formula & space group & system & method & remark & result & expt. \\
\hline
Sr4Ir4AlCdSi2 & I4mm, tetragonal & - & DFT (PBEsol) & - & formation energy per atom -0.5 eV/atom & - \\
Ga2B2As2PSb & P2, monoclinic & - & r2SCAN meta-GGA & doubtful: the gap is so narrow that the bands may be crossed or inverted & computed energy band gap 0.1 eV & - \\
In2Ga2AlP5 & Imm2, orthorhombic & - & evGW0@r2SCAN & - & computed energy band gap 2.3 eV & - \\
RbK4AuBi2 & R-3m, rhombohedral & - & DFT (PBEsol) & - & mh* (harmonic average over directions) 0.570 m_0; Hill-averaged shear modulus GH 4.73 GPa; Hill Young's modulus EH 12.86 GPa; single-crystal elastic constant C11 29.55 GPa; single-crystal elastic constant C12 12.30 GPa & - \\
Co2NiSi3 & C2/m, monoclinic & - & HISS+SOC & - & computed energy band gap 0.0 eV & - \\
NbW3 & P42/mmc & - & r2SCAN meta-GGA & - & electron-phonon resistivity at 300 K 31 μΩ cm & - \\
Co2NiZnN & P4/mmm, tetragonal & - & r2SCAN meta-GGA & - & density of states within about 0.2 eV of the Fermi energy 0.439 states/eV per atom; spin polarisation in the vicinity of the Fermi level -65.33 %; maximum local spin moment 1.395 Bohr magnetons & - \\
LaAuAl & C2/m, monoclinic & - & r2SCAN meta-GGA & - & electron-phonon resistivity at 300 K 45 μΩ cm & - \\
NbRh & P2/m & at 12 GPa & optPBE-vdW & - & density of states within about 0.2 eV of the Fermi energy 0.972 states/eV per atom & - \\
K3AgZn2Se4 & Cm & - & r2SCAN meta-GGA & doubtful & mh* (harmonic average over directions) 5.088 m_0 & - \\
AlInSbBi & Pmm2, orthorhombic & (010) plane strained biaxially by -0.8% & vdW-DF2 & - & wavenumber of the lowest-lying optical phonon at the Brillouin zone centre (negative if imaginary) 34.06 cm⁻¹ & - \\
Ti3Pd3GeSi2 & P-62m, hexagonal & - & OFR2 & - & density of states within about 0.2 eV of the Fermi energy 0.530 states/eV per atom & - \\
AgCuTl2S4 & I-4, tetragonal & - & DFT (PBEsol) & - & bulk modulus 62 GPa & - \\
GaAl4As3Sb2 & R3m & - & DFT (PBEsol) & - & average electron effective mass 0.09 m_0 & - \\
Pd4AuSn & C2, monoclinic & - & r2SCAN+SOC & - & mean atomic volume 16 Å^3/atom & - \\
Au2B & Pnnm & - & r2SCAN meta-GGA & - & wavenumber of the lowest-lying optical phonon at the Brillouin zone centre (negative if imaginary) -29.90 cm⁻¹ & - \\
Ga3P2As & P3m1, trigonal & under biaxial strain of -2.25% in the (0001) plane, other dimensions fixed & GFN1-xTB (tight binding) & - & ΔE vs. the undeformed cell 12.27 meV/atom; average of the two in-plane principal stresses (tension taken as positive) -3.929 GPa & - \\
CsRbBi2S4 & C2, monoclinic & - & HSE06 hybrid DFT & - & computed Eg^dir 2.766 eV & - \\
Ti3Co2Cu & P-3m1, trigonal & - & r2SCAN meta-GGA & - & density of states within about 0.2 eV of the Fermi energy 0.587 states/eV per atom; spin polarisation in the vicinity of the Fermi level 34.36 %; maximum local spin moment 1.490 Bohr magnetons & - \\
tetragonal potassium azide & - & uniaxially strained by -1% along [100] & MS1 & - & mean atomic volume 17 Å^3/atom & unstrained KN3 (I4/mcm): volume = 16.62 Å³/atom (diffraction) \\
LaLuSe3 & Pnma, orthorhombic & - & HSE06 hybrid DFT & - & computed Eg^dir 2.901 eV & - \\
W3N2 & R-3m, rhombohedral & - & r2SCAN meta-GGA & - & wavenumber of the lowest-lying optical phonon at the Brillouin zone centre (negative if imaginary) 89.98 cm⁻¹ & - \\
CaIn2P2 & R-3m & - & r2SCAN meta-GGA & without LO-TO splitting & ω_max(Γ) 286 cm⁻¹ & - \\
Nb2IrCo3 & R-3m, rhombohedral & using the Zr2IrCo3 cell parameters & DFT-LDA & - & density of states within about 0.2 eV of the Fermi energy 1.691 states/eV per atom; spin polarisation in the vicinity of the Fermi level -6.06 %; maximum local spin moment 0.321 Bohr magnetons & - \\